Compound & Symmetry & System & Method & Remark & Computed bandgap energy [eV] & experiment \\
\hline
SnGeSeTe & - & nanosheet, +0.8% uniaxial strain along the shortest lattice vector & HSE06@PBE & - & 0.9 & - \\
Mn2Al2PbSn & P4mm & at the lattice parameters of Mn2Al2PbGe & DFT (LDA) & - & 0.0 & - \\
SnPbGe2Si16 & Pm & +4.5% biaxial strain in the (001) plane, other dimensions held & HSEsol & doubtful: the step to a band edge, which was taken from another method's bands, may not hold here & 0.0 & - \\
bismuth chloride (BiCl3) & - & nanosheet & HSE06@PBE & - & 4.3 & - \\
potassium dichloroargentate (KAgCl2) & Cm & - & HSE06@PBE & - & 3.5 & - \\
diamond cubic silicon & Fd-3m & - & GW (G₀W₀@PBE) & - & 1.1 & band gap = 1.12 eV (diamond cubic, 300 K, absorptance spectroscopy with Tauc analysis) \\
CoCu2Al3 & Fmm2 & - & DFT (PBEsol) & - & 0.0 & - \\
B1 calcium telluride & - & - & GW (G₀W₀@PBE) & - & 3.0 & optical gap = 4.1 eV \\